First-principles data

compound, space group, system, measured, method, remark, result
cubic CaZrO₃, Pm3̄m, under 4.5 GPa pressure, -, r2SCAN, -, computed band gap 3.94 eV
YSc₃AlN₅, R3m, -, -, PET-MAD-S 1.6 (machine-learned potential), -, bulk modulus 193 GPa
SnCd₂F₆, Cmmm, -, -, PBE, doubtful, highest zone-centre vibration of the computed cell 358.5 cm⁻¹
ordered PbHf₀.₅Ti₀.₅O₃, P4/mmm, under 3 GPa pressure, -, SevenNet-0 (machine-learned potential), -, volume 13.3 Å³/atom
HfTiGe2, P21/m, on the lattice of HfTiSi2, -, PBE, -, density of states at the Fermi level 0.187 states/eV per atom
FePtNi₂, Pmm2, -, -, PBEsol, -, density of states within about 0.4 eV of the Fermi level 0.918 states/eV per atom; spin polarisation near the Fermi level -52.89 %; largest spin moment on one atom 3.006 μB
MnPtPdNi, Pmmm, -, -, PW91, -, density of states within about 0.2 eV of the Fermi level 0.871 states/eV per atom; mean Fermi velocity 3.477 10⁵ m/s; spin polarisation near the Fermi level -21.07 %; largest spin moment on one atom 3.856 μB
CdBeSSe, P3m1, -, -, GW (G0W0 from PBE), -, computed smallest direct gap 1.951 eV
L12 FePd₃, -, "(110) biaxial strain, ε = +2.4%", -, MEAM (force field), -, volume 14.6 Å³/atom
Hf₃S₄Se₂, P3̄m1, -, -, SevenNet-0+D3(BJ) (machine-learned potential), -, bulk modulus 43 GPa
ZrSn₃S₈, C2/m, -, -, r2SCAN+rVV10, -, electron effective mass 0.55 m_e
cubic BaTiO₃, -, under 4 GPa pressure, "BaTiO3 (Pm-3m) at ambient pressure: band gap = 3.41 eV (thermal gap from high-temperature equilibrium conductivity (above 600 C), conductivity minimum vs PO2)", PBEsol, -, computed smallest direct gap 1.866 eV
ZrTa₄W₃C₈, R3m, "(0001) biaxial strain, ε = -2.4%", -, PET-MAD-S 1.6 (machine-learned potential), -, volume 10.8 Å³/atom
EuGeN₂, P3m1, -, -, r2SCAN, -, magnetic moment 1.68 μB/atom
macedonite (PbTiO₃), -, "(100) biaxial strain, ε = +3.6%", "unstrained PbTiO3 (P4mm): electronic permittivity = 7 (300 K), refractive index = 2.668 (ceramic, at 633 nm)", PBE, -, mean electronic relative permittivity 6.627; long-wavelength refractive index (mean over directions) 2.574
La₂AlRuO₆, P4/mmm, -, -, LDA, -, lattice constant a 3.824 Å; lattice constant c 7.634 Å; density 7.464 g/cm³; mean distance to the nearest neighbour 2.042 Å
Li₂PbHfSe₄, Pmm2, under 1 GPa pressure, -, HSE06@PBE, -, computed band gap 1.05 eV
ordered PbS₀.₂Te₀.₈, I4/mmm, "under biaxial strain of +2% in the (001) plane, other dimensions fixed", -, PBEsol, -, computed smallest direct gap 0.415 eV
InGaAsBi, Cm, -, -, vdW-DF-C09, doubtful, density of states within about 0.2 eV of the Fermi level 0.057 states/eV per atom
Hf₃SnO₈, Amm2, -, -, r2SCAN, -, electron effective mass 0.55 m_e
BaNbAg₂Sb₄, P4mm, -, -, LDA, -, density 8.015 g/cm³; mean distance to the nearest neighbour 2.903 Å; lattice constant a 4.257 Å; lattice constant c 10.66 Å; mean distance from the Nb site to its 12 nearest neighbours 3.119 Å
ordered In₀.₅Ga₀.₅N, P4̄m2, "(001) biaxial strain, ε = -1%", "In0.5Ga0.5N (alloy, wurtzite, P63mc): band gap = 1.75 eV (film, 295 K, optical absorption)", HSE06@PBE, -, computed smallest direct gap 1.160 eV
ordered Ba₀.₅Ca₀.₅HfO₃, I4mm, -, -, mBJ, doubtful, hole mass (harmonic mean over directions) 1.711 m_e
Hf2ZrTi2N5, Imm2, -, -, MACE-MPA-0 (machine-learned potential), -, volume 11.1 Å³/atom